Computed values

| Compound | Symmetry | measured | Theory | Remark | Result |
|---|---|---|---|---|---|
| tetragonal Ti-Pd-In compound Ti2Pd2In | P4/mbm | - | DFT (r2SCAN) | the magnetic order is undecided | largest local moment 0.10 μB; saturation magnetisation μ_0M_s 0.00 T; absolute spin polarisation at the Fermi level 0.0 %; energy change from FM to the most stable non-FM ordering -3 meV per magnetic atom |
| orthorhombic Ca-La-Ir compound CaLa2Ir2 | Cmmm | - | r2SCAN+rVV10 | - | largest local moment 0.04 μB; saturation magnetisation μ_0M_s 0.03 T; absolute spin polarisation at the Fermi level 15 %; energy change from FM to the most stable non-FM ordering 10 meV per magnetic atom |
| orthorhombic MnOBr | Pmmn | - | r2SCAN+rVV10 | - | largest local moment 3.41 μB; saturation magnetisation μ_0M_s 0.88 T; absolute spin polarisation at the Fermi level 100 %; energy change from FM to the most stable non-FM ordering 8 meV per magnetic atom |
| tetragonal CaCoN (calcium cobalt nitride) | P42/mmc | - | r2SCAN+rVV10 | - | largest local moment 1.39 μB; saturation magnetisation μ_0M_s 0.00 T; energy change from FM to the most stable non-FM ordering -239.2 meV per magnetic atom |
| rhombohedral FeHf2Te2 (iron hafnium telluride) | R3m | - | r2SCAN+rVV10 | - | largest local moment 2.33 μB; saturation magnetisation μ_0M_s 0.06 T; absolute spin polarisation at the Fermi level 13 %; energy change from FM to the most stable non-FM ordering 6.8 meV per magnetic atom |
| Tm5Pd2Cd | I4/mcm | - | DFT (r2SCAN) | 4f moments left out | largest local moment 0.04 μB; saturation magnetisation μ_0M_s 0.03 T; absolute spin polarisation at the Fermi level 1 % |
| Ca2FeO3Cl | P4/nmm | ordered moment 3.89 μB (for Fe, at 4 K, by neutron diffraction, on a powder) | r2SCAN+U+rVV10 | - | largest local moment 3.76 μB; saturation magnetisation μ_0M_s 0.00 T; energy change from FM to the most stable non-FM ordering -228 meV per magnetic atom |
| La2CuGaSi | C2/m | - | DFT (r2SCAN) | - | largest local moment 0.12 μB; saturation magnetisation μ_0M_s 0.04 T; absolute spin polarisation at the Fermi level 20 % |
| tetragonal Hf2Sb (hafnium antimonide) | I4/mmm | - | r2SCAN+rVV10 | - | largest local moment 0.13 μB; saturation magnetisation μ_0M_s 0.07 T; absolute spin polarisation at the Fermi level 18 %; energy change from FM to the most stable non-FM ordering 4 meV per magnetic atom |
| LaYCu4H | P-6m2 | - | DFT (r2SCAN) | - | largest local moment 0.06 μB; saturation magnetisation μ_0M_s 0.03 T; absolute spin polarisation at the Fermi level 9 % |
| Li2Ac3Rh7 | Cm | - | DFT (r2SCAN) | the magnetic order is undecided | largest local moment 0.31 μB; saturation magnetisation μ_0M_s 0.06 T; absolute spin polarisation at the Fermi level 18 %; energy change from FM to the most stable non-FM ordering 1 meV per magnetic atom |
| K2NiP | Cmcm | - | DFT (r2SCAN) | - | largest local moment 0.32 μB; saturation magnetisation μ_0M_s 0.05 T; absolute spin polarisation at the Fermi level 77 %; energy change from FM to the most stable non-FM ordering 1.1 meV per magnetic atom |
| monoclinic V-Ni-Pt compound VNi2Pt7 | Pm | - | DFT (r2SCAN) | the magnetic order is undecided | largest local moment 1.46 μB; saturation magnetisation μ_0M_s 0.00 T; absolute spin polarisation at the Fermi level 0.0 %; energy change from FM to the most stable non-FM ordering -15.1 meV per magnetic atom |
| Ti2Sb | I4/mmm | - | r2SCAN+rVV10 | - | largest local moment 0.62 μB; saturation magnetisation μ_0M_s 0.00 T; absolute spin polarisation at the Fermi level 0.0 %; energy change from FM to the most stable non-FM ordering -4 meV per magnetic atom |
| VMn | Pm-3m | - | DFT (r2SCAN) | - | largest local moment 2.62 μB; saturation magnetisation μ_0M_s 0.09 T; absolute spin polarisation at the Fermi level 6 % |
| Ca3NPo | Pm-3m | - | r2SCAN+rVV10 | the magnetic order is undecided | largest local moment 0.02 μB; saturation magnetisation μ_0M_s 0.02 T; absolute spin polarisation at the Fermi level 7 % |
| trigonal LiEuPt2P2 (lithium europium platinum phosphide) | P-3m1 | - | DFT (r2SCAN) | - | largest local moment 6.69 μB; saturation magnetisation μ_0M_s 0.00 T; absolute spin polarisation at the Fermi level 0.0 %; energy change from FM to the most stable non-FM ordering -16 meV per magnetic atom |
| monoclinic K3GdO3 (potassium gadolinium oxide) | C2/m | - | DFT (r2SCAN) | - | largest local moment 6.77 μB; saturation magnetisation μ_0M_s 0.00 T; energy change from FM to the most stable non-FM ordering -1 meV per magnetic atom |
| PuAl4 | Imma | - | DFT (r2SCAN) | - | largest local moment 4.97 μB; saturation magnetisation μ_0M_s 0.00 T; absolute spin polarisation at the Fermi level 0.0 %; energy change from FM to the most stable non-FM ordering -95 meV per magnetic atom |
| ScCoNi | Imma | - | DFT (r2SCAN) | - | largest local moment 1.44 μB; saturation magnetisation μ_0M_s 0.31 T; absolute spin polarisation at the Fermi level 44 %; energy change from FM to the most stable non-FM ordering 16 meV per magnetic atom |
| Cs5GdO4 | P21/m | - | DFT (r2SCAN) | the magnetic order is undecided | largest local moment 6.80 μB; saturation magnetisation μ_0M_s 0.30 T; energy change from FM to the most stable non-FM ordering 0.0 meV per magnetic atom |
| orthorhombic Ca-Gd-Pd compound CaGdPd6 | Pmma | - | DFT (r2SCAN) | the magnetic order is undecided | largest local moment 7.02 μB; saturation magnetisation μ_0M_s 0.60 T; absolute spin polarisation at the Fermi level 1 %; energy change from FM to the most stable non-FM ordering 0.0 meV per magnetic atom |
| ThCr2Si2-type PrCo2Si2 | I4/mmm | - | DFT (r2SCAN) | 4f moments left out | largest local moment 0.75 μB; saturation magnetisation μ_0M_s 0.00 T; absolute spin polarisation at the Fermi level 0.0 %; energy change from FM to the most stable non-FM ordering -22 meV per magnetic atom |
| rhombohedral Eu2PI | R-3m | - | r2SCAN+rVV10 | the magnetic order is undecided | largest local moment 6.80 μB; saturation magnetisation μ_0M_s 1.32 T; absolute spin polarisation at the Fermi level 99 %; energy change from FM to the most stable non-FM ordering 3 meV per magnetic atom |